With r2SCAN meta-GGA, we obtain for AuNb₂C (P6₃/mmc, No. 194) ((112̄0)-plane biaxial strain: +3%, cell clamped out of plane) an electronic density of states near the Fermi level (within about 0.2 eV) of 0.549 states/eV per atom, a strain energy of 35.55 meV per atom and a ⟨σ_∥⟩ (tension positive) of 11.90 GPa.
With BEEF-vdW, we obtain for Ru₄MoTi₅ (P4/mmm, No. 123) an electronic density of states near the Fermi level (within about 0.2 eV) of 0.569 states/eV per atom.
Calculations on Fe2PdPt6 (C2/m) with r2SCAN meta-GGA yield an electronic density of states near the Fermi level (within about 0.2 eV) of 0.744 states/eV per atom, a spin polarization near the Fermi level of -29.21 % and a maximum site-projected spin moment of 3.514 μ_B.
With r2SCAN meta-GGA, we obtain for tetragonal La2CoO4 (I4/mmm) (remark: doubtful) an electronic density of states near the Fermi level (within about 0.2 eV) of 0.112 states/eV per atom, a spin polarization near the Fermi level of -33.85 % and a maximum site-projected spin moment of 2.322 μ_B. In the lab, La2CoO4 (phase not stated) shows an ordered moment of 2.9 μB (single crystal, for Co, same in both magnetic phases, not corrected for zero-point reduction, neutron diffraction).
Calculations on Ni₂PdMoGe₂ (P4mm, No. 99) (+3.6% shear deformation between [110] and [001]) with r2SCAN meta-GGA yield an electronic density of states near the Fermi level (within about 0.2 eV) of 0.800 states/eV per atom, a strain energy of 3.308 meV per atom and a stress in shear of 2.165 GPa.
Calculations on GeBiS (C2/m, No. 12) with MS0 yield an electronic density of states near the Fermi level (within about 0.2 eV) of 0.153 states/eV per atom.
Calculations on SnHf₂S₄Te₂ (P3m1, No. 156) with HSE06+D3(BJ) yield an electronic density of states near the Fermi level (within about 0.2 eV) of 0.123 states/eV per atom.
With optPBE-vdW, we obtain for Al₃TiTa₄ (Fmmm, No. 69) an electronic density of states near the Fermi level (within about 0.2 eV) of 0.903 states/eV per atom.
Calculations on MoPtGa (Cmmm) (+2% uniaxial strain along [100], other dimensions held) with DFT-LDA yield an electronic density of states near the Fermi level (within about 0.2 eV) of 0.629 states/eV per atom.
Calculations on Cr₃Ge (Fm3̄m, No. 225) ((111) in-plane biaxial strain of +0.5%) with DFT (PBEsol) yield an electronic density of states near the Fermi level (within about 0.2 eV) of 0.874 states/eV per atom, a mean Fermi velocity ⟨v_F⟩ of 2.202 10⁵ m/s, a spin polarization near the Fermi level of -41.63 %, a maximum site-projected spin moment of 1.383 μ_B, a magnetocrystalline anisotropy energy (positive for an easy axis) of 0.001 meV per atom and a K_u of 0.007 MJ/m³.
Calculations on 6R-TaSe₂ (R3m, No. 160) ((0001) in-plane biaxial strain of +1%) with r²SCAN+D3(BJ) yield an electronic density of states near the Fermi level (within about 0.2 eV) of 0.614 states/eV per atom, a strain energy of 2.739 meV per atom and a ⟨σ_∥⟩ (tension positive) of 1.944 GPa.
Calculations on AlCuNi (Imma, No. 74) (at 3 GPa) with r2SCAN meta-GGA yield an electronic density of states near the Fermi level (within about 0.2 eV) of 0.475 states/eV per atom.
With LAK, we obtain for NbMnSr₂O₆ (Fm3̄m, No. 225) (I4/mmm before relaxation) an electronic density of states near the Fermi level (within about 0.2 eV) of 0.160 states/eV per atom, a spin polarization near the Fermi level of 100 % and a maximum site-projected spin moment of 3.740 μ_B.
With r2SCAN meta-GGA, we obtain for ZnRh₃Ca₂ (R3̄m, No. 166) (+2% uniaxial deformation along [0001]) an electronic density of states near the Fermi level (within about 0.2 eV) of 0.851 states/eV per atom, a strain energy of 3.457 meV per atom and a uniaxial normal stress (compression negative) of 3.027 GPa.
With LAK, we obtain for AlCo₂Ti (P4/mmm, No. 123) (same cell size and shape as TiRu₂Al) (remark: doubtful) an electronic density of states near the Fermi level (within about 0.2 eV) of 0.456 states/eV per atom, a mean Fermi velocity ⟨v_F⟩ of 4.007 10⁵ m/s, a spin polarization near the Fermi level of 24.14 % and a maximum site-projected spin moment of 1.309 μ_B. Experiment gives unstrained AlCo2Ti (Fm-3m) an ordered moment of 0.35 μB (for Co).
With HSE06 hybrid DFT, we obtain for Pd₄NbTa (Cmmm, No. 65) ((001) in-plane biaxial strain of +2%) an electronic density of states near the Fermi level (within about 0.2 eV) of 0.358 states/eV per atom, a strain energy of 15.97 meV per atom and a ⟨σ_∥⟩ (tension positive) of 7.684 GPa.
With TPSS, we obtain for VRh (Pmma) an electronic density of states near the Fermi level (within about 0.2 eV) of 1.395 states/eV per atom and a mean Fermi velocity ⟨v_F⟩ of 2.822 10⁵ m/s.
Calculations on SnInSc₄C₂ (P6̄m2, No. 187) (same cell size and shape as Ti₄InSnC₂) with HSE06 hybrid DFT yield an electronic density of states near the Fermi level (within about 0.2 eV) of 0.168 states/eV per atom.
Calculations on CdCu₂Sr₂Ge₃ (Amm2, No. 38) with OFR2 yield an electronic density of states near the Fermi level (within about 0.2 eV) of 0.492 states/eV per atom.
With rev-vdW-DF2, we obtain for PtZrVSe₆ (P3m1, No. 156) an electronic density of states near the Fermi level (within about 0.2 eV) of 0.380 states/eV per atom, a spin polarization near the Fermi level of 63.19 % and a maximum site-projected spin moment of 1.366 μ_B.
Calculations on MgNi₇ (Fm3̄m, No. 225) ((001)-plane biaxial strain: +1%, cell clamped out of plane) with r2SCAN meta-GGA yield an electronic density of states near the Fermi level (within about 0.2 eV) of 0.986 states/eV per atom, a spin polarization near the Fermi level of -66.80 % and a maximum site-projected spin moment of 0.766 μ_B.
With HSE03, we obtain for Ni₂TaB₄ (Immm, No. 71) (at 3 GPa) an electronic density of states near the Fermi level (within about 0.2 eV) of 0.278 states/eV per atom.
Calculations on Co₆Rh (C2/m, No. 12) with r2SCAN meta-GGA yield an electronic density of states near the Fermi level (within about 0.2 eV) of 0.825 states/eV per atom, a spin polarization near the Fermi level of -64.93 % and a maximum site-projected spin moment of 1.898 μ_B.
Calculations on rock-salt HfC (Fm-3m) with optB88-vdW yield an electronic density of states near the Fermi level (within about 0.2 eV) of 0.139 states/eV per atom.